[DFT (PBEsol)] Zn2Mg2STe3 (space group Pm): computed minimum direct energy gap = 0.521 eV
[PBE0@PBE] Al2GaP2As (space group Imm2), +3% shear strain between [001] and [100]: computed minimum direct energy gap = 2.888 eV
[HSE06@PBE] potassium tetrafluorochlorate(III) (space group I4/mcm): computed minimum direct energy gap = 5.518 eV
[PBEsol+D3] HgCdSTe (space group P3m1), -0.5% uniaxial strain along [0001]: strain energy Es = 0.116 meV per atom, uniaxial tensile stress (negative in compression) = -0.280 GPa
[PBE+D3(BJ)] Bi2Sb2SeTe5 (space group Cm): E_form = -0.19 eV atom⁻¹
[DFT (PBEsol)] L12 TiZn3 (space group Pm-3m): elastic modulus C44 = 85.50 GPa, VRH Poisson's ratio = 0.315, polycrystalline longitudinal elastic wave velocity vl = 5.044 km/s, transverse elastic wave velocity in the polycrystal = 2.622 km/s, Debye temperature from elastic wave velocities = 359.6 K
[DFT (PBEsol)] TiCrN2 (space group P4/mmm): average volume per atom = 8.9 Å^3/atom
[DFT (PBEsol)] SnGe (space group R3m): average volume per atom = 28.7 Å^3/atom
[r2SCAN meta-GGA] TiSiC2 (space group R3m): effective mass of electrons = 0.71 m_e
[DFT (PBEsol)] stannite-type AZTS: Debye temperature from elastic wave velocities = 233.7 K
[DFT (PBE)] Mg4SeTe3 (space group Cm), +3% biaxial strain in the (001) plane: strain energy Es = 8.172 meV per atom, ⟨σ∥⟩ (tension positive) = 1.374 GPa
[DFT-LDA] Ni4CoSi10 (space group Immm), +1.2% biaxial strain in the (001) plane: electronic density of states near the Fermi level (within about 0.4 eV) = 0.232 states/eV per atom
[r2SCAN+D3(BJ)] AlBN2 (space group Pmm2): maximum first-shell bond length around boron = 1.549 angstrom
[MACE-MPA-0 (machine-learned potential)] Al2Ga2La3Cl (space group Cm): wavenumber of the lowest-lying optical phonon at the Brillouin zone centre (negative if imaginary) = 73.56 cm⁻¹
[DFT-LDA] Cd6S3Se2Te (space group P31m), +3% uniaxial strain along [1-100]: strain energy Es = 3.412 meV per atom, uniaxial tensile stress (negative in compression) = 1.360 GPa
[MACE-MPA-0 (machine-learned potential)] ordered Sn0.2Si0.8C (space group P3m1): E_form = 0.02 eV atom⁻¹
[DFT (PBEsol)] AgNaO4 (space group P2/m) (remark: doubtful: the average over energy may be far from the value at the Fermi level itself, and can even change the other way): electronic density of states near the Fermi level (within about 0.2 eV) = 0.682 states/eV per atom
[TPSS] α-tin(II) oxide (space group P4/nmm), -2.25% biaxial strain in the (001) plane, other dimensions held: electronic density of states near the Fermi level (within about 0.2 eV) = 0.072 states/eV per atom
[revPBE+D3(BJ)] ordered BiTe0.5Se0.5 (space group P3m1), +1.5% biaxial strain in the (0001) plane: strain energy Es = 2.959 meV per atom, ⟨σ∥⟩ (tension positive) = 1.023 GPa
[r2SCAN meta-GGA] half-Heusler FeTaSb (space group F-43m): E_form = -0.19 eV atom⁻¹
[PBE+U] MnKGeO4 (space group P21): total magnetic moment per atom = 0.00 μB per atom
[r2SCAN meta-GGA] AuLiSb (space group P4/nmm), -2% biaxial strain in the (100) plane: average volume per atom = 21.8 Å^3/atom
[DFT-LDA] ordered GaP0.5As0.5 (space group F-43m): E_form = -0.36 eV atom⁻¹
[rSCAN] zinc-blende ZnSe (space group F-43m), -2.25% biaxial strain in the (110) plane: computed minimum direct energy gap = 1.855 eV [expt.: unstrained ZnSe (F-43m): band gap 2.82 eV]